Ga2Al3N5 (C2/m) | SevenNet-l3i5 (machine-learned potential) | formation energy: -0.75 eV atom⁻¹
CaLa2CoO6 (R-3) | r2SCAN | formation energy: -2.83 eV atom⁻¹
Cr3Si-type triniobium aluminide | LDA | formation energy: -0.18 eV atom⁻¹ [measured: formation enthalpy = -77 kJ/mol, or -0.2 eV/atom (powder, 298 K, Knudsen effusion vapour pressure)]
BaSr2Ca3O6 (C2) | r2SCAN | formation energy: -2.84 eV atom⁻¹
MnNi2Al5 (I4/mmm) | LDA (remark: doubtful: it includes the strain energy of another functional's geometry) | formation energy: -0.41 eV atom⁻¹
Co2Pt2Ni3 (R3m) | PBEsol | formation energy: 0.04 eV atom⁻¹
Ag2ZnSiTe4 (I-42m) | PBEsol | formation energy: -0.10 eV atom⁻¹
LiRuBi2O6 (R3) | HSE06 (remark: not the ground state; doubtful: it includes the strain energy of another functional's geometry) | formation energy: -1.25 eV atom⁻¹
InAl2N2Sb (Cm) | r2SCAN+SOC | formation energy: -0.52 eV atom⁻¹
MgSnAs2 (Cm) | HSE06 (remark: doubtful: it includes the strain energy of another functional's geometry) | formation energy: -0.34 eV atom⁻¹
MgZn2HgSe4 (I-4) | TM (remark: doubtful: it includes the strain energy of another functional's geometry) | formation energy: -0.64 eV atom⁻¹
InBiTa2O8 (I-4) | HSE06 | formation energy: -2.27 eV atom⁻¹
MgZn5S3Te3 (P3m1) | r2SCAN | formation energy: -0.75 eV atom⁻¹
PbCd2SnSe4 (Fmmm) | r2SCAN | formation energy: -0.58 eV atom⁻¹
ZrRuCoGa (F-43m) | RPA@PBEsol (remark: doubtful: it includes the strain energy of another functional's geometry) | formation energy: -0.53 eV atom⁻¹
TlPbIBr2 (Cmc21) | PET-OMat-S (machine-learned potential) | formation energy: -0.97 eV atom⁻¹